Computed values

When CoPdTe4 (P2/m) ((001) biaxial strain, ε = -2.4%) is calculated with LDA, the a-axis lattice constant is 5.015 Å, the cell length b is 3.744 Å, the length of lattice vector c is 6.907 Å, the density ρ is 8.657 g/cm3, the average nearest-neighbour interatomic distance is 2.524 Å and the shortest bond length from Co to its first coordination sphere is 2.499 Å. When Fe6CoPt (P4/mmm) (ε_[110] = -1%, uniaxial) is calculated with PBE, the a-axis lattice constant is 4.098 Å, the length of lattice vector c is 5.854 Å, the density ρ is 9.953 g/cm3, the average nearest-neighbour interatomic distance is 2.496 Å, the shortest bond length from Co to its first coordination sphere is 2.474 Å and the longest Co–X distance (X = first-shell neighbor) is 2.474 Å. When HFeO2 (δ', feroxyhyte) is measured, the density is 4.2 g/cm³. We ran PBE on HFeO2 (P-1) and found that its a-axis lattice constant is 4.857 Å, its cell length b is 4.920 Å, its length of lattice vector c is 6.258 Å, its density ρ is 4.142 g/cm3 and its average nearest-neighbour interatomic distance is 1.572 Å. When Rb4PtPdC4 (P-3m1) ((0001) biaxial strain, ε = +3%) is calculated with PBEsol, the a-axis lattice constant is 5.500 Å, the length of lattice vector c is 10.41 Å, the density ρ is 4.208 g/cm3, the average nearest-neighbour interatomic distance is 2.191 Å, the shortest bond length from Pt to its first coordination sphere is 1.960 Å and the longest Pt–X distance (X = first-shell neighbor) is 1.960 Å. We ran PBE on Fe3CoB4 (Pm) (ε_[010] = -3%, uniaxial) and found that its a-axis lattice constant is 3.997 Å, its cell length b is 2.881 Å, its length of lattice vector c is 5.452 Å, its density ρ is 7.133 g/cm3, its average nearest-neighbour interatomic distance is 1.944 Å and its shortest bond length from Co to its first coordination sphere is 2.083 Å. Experiment gives unstrained Pd2Al3 (Ni2Al3 type (D5_13), hexagonal, P-3m1) a = 4.22, c = 5.15 Å (X-ray diffraction). Experiment gives unstrained Pd2Al3 (P-3m1) a density of 6.132 g/cm³ (X-ray). We ran PBEsol on δ-Pd2Al3 (P-3m1) (+1.5% biaxial strain in the (11-20) plane) and found that its a-axis lattice constant is 4.235 Å, its length of lattice vector c is 5.241 Å, its density ρ is 6.077 g/cm3, its average nearest-neighbour interatomic distance is 2.553 Å, its shortest bond length from Pd to its first coordination sphere is 2.549 Å and its longest Pd–X distance (X = first-shell neighbor) is 2.962 Å. As measured, AuSe (C2/m) has a = 8.363 Å (powder X-ray diffraction, on the paper's own axes). When β-AuSe (C2/m) (starting from C2/m structure 1) is calculated with PBE+D3(BJ), the a-axis lattice constant is 7.699 Å, the cell length b is 3.763 Å, the length of lattice vector c is 6.537 Å, the density ρ is 10.28 g/cm3, the average nearest-neighbour interatomic distance is 2.494 Å and the β (conventional cell) is 109.7 °. We ran PBE+D3(BJ) on Sn2Ge2SSe7 (Cm) and found that its a-axis lattice constant is 24.59 Å, its cell length b is 3.701 Å, its length of lattice vector c is 6.414 Å, its density ρ is 5.683 g/cm3, its average nearest-neighbour interatomic distance is 2.584 Å and its β (conventional cell) is 104.5 °. We ran PBE on gamma′-Cu3Al ((010) biaxial strain, ε = -0.5%) and found that its a-axis lattice constant is 4.219 Å, its cell length b is 5.232 Å, its length of lattice vector c is 4.521 Å, its density ρ is 7.242 g/cm3, its average nearest-neighbour interatomic distance is 2.590 Å and its shortest bond length from Al to its first coordination sphere is 2.594 Å. We ran PBE on ZnCdNi4O8 (I-4m2) and found that its a-axis lattice constant is 5.880 Å, its length of lattice vector c is 8.690 Å, its density ρ is 5.975 g/cm3 and its average nearest-neighbour interatomic distance is 1.964 Å. We ran PBE+D3(BJ) on TaMoS4 (Cm) ((100) biaxial strain, ε = +0.75%) and found that its a-axis lattice constant is 11.88 Å, its cell length b is 3.258 Å, its length of lattice vector c is 5.653 Å, its density ρ is 6.229 g/cm3, its average nearest-neighbour interatomic distance is 2.426 Å and its shortest bond length from Mo to its first coordination sphere is 2.420 Å. We ran LDA on Zn3S2Se (Cc) (ε_[100] = -0.8%, uniaxial) and found that its a-axis lattice constant is 6.528 Å, its cell length b is 11.44 Å, its length of lattice vector c is 6.571 Å, its density ρ is 4.857 g/cm3, its average nearest-neighbour interatomic distance is 2.303 Å and its shortest bond length from Zn to its first coordination sphere is 2.281 Å. When ZrMoN2 (P-3m1) (ε_[1-100] = +1%, uniaxial) is calculated with PBE, the a-axis lattice constant is 2.992 Å, the length of lattice vector c is 5.836 Å, the density ρ is 7.947 g/cm3, the average nearest-neighbour interatomic distance is 2.233 Å, the shortest bond length from Zr to its first coordination sphere is 2.306 Å and the longest Zr–X distance (X = first-shell neighbor) is 2.309 Å. When MgSnSi2O7 (C2) is calculated with PBE, the a-axis lattice constant is 6.552 Å, the cell length b is 8.482 Å, the length of lattice vector c is 4.731 Å, the density ρ is 4.043 g/cm3, the average nearest-neighbour interatomic distance is 1.717 Å and the β (conventional cell) is 103.5 °. Measurements on InI3 (P21/c) find a density of 4.69 g/cm³ (monoclinic, 298 K). When yellow InI3 is calculated with r2SCAN+D3(BJ), the a-axis lattice constant is 9.869 Å, the cell length b is 6.121 Å, the length of lattice vector c is 12.24 Å, the density ρ is 4.671 g/cm3, the average nearest-neighbour interatomic distance is 2.718 Å and the β (conventional cell) is 107.7 °. When Mn2HgSn (Pmmm) is calculated with PBE, the a-axis lattice constant is 3.118 Å, the cell length b is 3.775 Å, the length of lattice vector c is 6.128 Å, the density ρ is 9.880 g/cm3, the average nearest-neighbour interatomic distance is 2.879 Å and the shortest bond length from Sn to its first coordination sphere is 2.870 Å. When Sc2InGaO6 (P-3m1) (+2% biaxial strain in the (0001) plane) is calculated with PBEsol, the a-axis lattice constant is 3.435 Å, the length of lattice vector c is 12.24 Å, the density ρ is 4.920 g/cm3, the average nearest-neighbour interatomic distance is 2.078 Å, the shortest bond length from Ga to its first coordination sphere is 2.167 Å and the longest Ga–X distance (X = first-shell neighbor) is 2.167 Å. In experiments on unstrained Bi2Te3 (R-3m), the density is 7.5 g/cm³ (solid at its melting point). In experiments on unstrained Bi2Te3 (tetradymite-type, R-3m), a = 4.39, c = 30.502 Å. We ran PBE+D3(BJ) on Bi2Te3 (R-3m) ((0001) biaxial strain, ε = -1.5%) and found that its a-axis lattice constant is 4.318 Å, its length of lattice vector c is 30.61 Å, its density ρ is 8.069 g/cm3, its average nearest-neighbour interatomic distance is 3.090 Å, its shortest bond length from Bi to its first coordination sphere is 3.056 Å and its longest Bi–X distance (X = first-shell neighbor) is 3.226 Å. When La2TiO5 (Pnma) is measured, a = 10.97, b = 3.93, c = 11.37 Å (diffraction, on the paper's own axes) and the density is 5500 kg/m³, or 5.5 g/cm³. We ran PBEsol on La2TiO5 (Pnma) and found that its a-axis lattice constant is 10.96 Å, its cell length b is 3.902 Å, its length of lattice vector c is 11.36 Å, its density ρ is 5.547 g/cm3, its average nearest-neighbour interatomic distance is 2.064 Å and its shortest bond length from La to its first coordination sphere is 2.367 Å. We ran PBE on BaSrZr2O6 (Imm2) (ε_[001] = +2.4%, uniaxial) and found that its a-axis lattice constant is 5.884 Å, its cell length b is 8.298 Å, its length of lattice vector c is 6.077 Å, its density ρ is 5.635 g/cm3, its average nearest-neighbour interatomic distance is 2.227 Å and its shortest bond length from Ba to its first coordination sphere is 2.720 Å. When MnNbAs2 (P-3m1) ((0001) biaxial strain, ε = -1%) is calculated with PBEsol, the a-axis lattice constant is 3.379 Å, the length of lattice vector c is 6.334 Å, the density ρ is 7.894 g/cm3, the average nearest-neighbour interatomic distance is 2.467 Å, the shortest bond length from Mn to its first coordination sphere is 2.418 Å and the longest Mn–X distance (X = first-shell neighbor) is 2.418 Å. We ran PBE on ordered Ta0.25Nb0.75N (Pmm2) and found that its a-axis lattice constant is 2.911 Å, its cell length b is 2.913 Å, its length of lattice vector c is 10.32 Å, its density ρ is 9.783 g/cm3, its average nearest-neighbour interatomic distance is 2.225 Å and its shortest bond length from Ta to its first coordination sphere is 2.219 Å. As measured, Ba2FeMoO6 (double perovskite, Fm-3m) at ambient pressure has a = 8.06 Å. We ran PBE on cubic double perovskite Ba2FeMoO6 (P = 4 GPa) and found that its a-axis lattice constant is 8.066 Å, its density ρ is 6.612 g/cm3, its average nearest-neighbour interatomic distance is 2.146 Å and its Fe-site bond length averaged over the 6 nearest neighbours is 2.080 Å. When Ti2ZrSnO8 (I-4) (ε_[001] = +2.4%, uniaxial) is calculated with PBEsol, the a-axis lattice constant is 4.908 Å, the length of lattice vector c is 10.77 Å, the density ρ is 5.552 g/cm3, the average nearest-neighbour interatomic distance is 1.892 Å, the shortest bond length from Ti to its first coordination sphere is 1.842 Å and the longest Ti–X distance (X = first-shell neighbor) is 1.861 Å. When CuPVO4 (P2_1/c) is calculated with PBE+U, the a-axis lattice constant is 7.670 Å, the cell length b is 5.862 Å, the length of lattice vector c is 7.770 Å and the β (conventional cell) is 91.80 °. When W3MoO12 (Pmm2) (-1.5% biaxial strain in the (001) plane) is calculated with PBEsol, the a-axis lattice constant is 5.240 Å, the cell length b is 10.48 Å, the length of lattice vector c is 3.997 Å, the density ρ is 6.348 g/cm3, the average nearest-neighbour interatomic distance is 1.812 Å and the shortest bond length from Mo to its first coordination sphere is 1.712 Å. When Fe5Co4Ni (P4/mmm) ((001) biaxial strain, ε = +1%) is calculated with PBEsol, the a-axis lattice constant is 2.847 Å, the length of lattice vector c is 13.62 Å, the density ρ is 8.624 g/cm3, the average nearest-neighbour interatomic distance is 2.427 Å, the shortest bond length from Co to its first coordination sphere is 2.416 Å and the longest Co–X distance (X = first-shell neighbor) is 2.847 Å. In experiments on Cu2S (α, orthorhombic), the density is 5.8 g/cm³. We ran PBEsol on Cu2S (I4_1/amd) and found that its a-axis lattice constant is 6.855 Å, its length of lattice vector c is 3.788 Å, its density ρ is 5.939 g/cm3, its average nearest-neighbour interatomic distance is 2.226 Å, its shortest bond length from S to its first coordination sphere is 2.226 Å and its longest S–X distance (X = first-shell neighbor) is 2.226 Å. We ran r2SCAN on ScPb2TaO6 (Pmm2) and found that its a-axis lattice constant is 4.024 Å, its cell length b is 8.140 Å, its length of lattice vector c is 4.218 Å, its density ρ is 8.850 g/cm3 and its average nearest-neighbour interatomic distance is 2.050 Å. We ran rev-vdW-DF2 on ordered W0.5Mo0.5O3 (Amm2) and found that its a-axis lattice constant is 3.764 Å, its cell length b is 3.778 Å, its length of lattice vector c is 14.32 Å, its density ρ is 6.128 g/cm3 and its average nearest-neighbour interatomic distance is 1.812 Å. We ran PBE on Mn3Ni3SbP2 (P-6) and found that its a-axis lattice constant is 6.124 Å, its length of lattice vector c is 3.530 Å, its density ρ is 7.598 g/cm3, its average nearest-neighbour interatomic distance is 2.352 Å, its shortest bond length from Sb to its first coordination sphere is 2.433 Å and its longest Sb–X distance (X = first-shell neighbor) is 2.747 Å. When Sn2GeTe3 (P-3m1) (ε_[1-100] = +1.2%, uniaxial) is calculated with LDA, the a-axis lattice constant is 4.307 Å, the length of lattice vector c is 10.70 Å, the density ρ is 6.745 g/cm3, the average nearest-neighbour interatomic distance is 3.027 Å, the shortest bond length from Te to its first coordination sphere is 2.955 Å and the longest Te–X distance (X = first-shell neighbor) is 3.107 Å.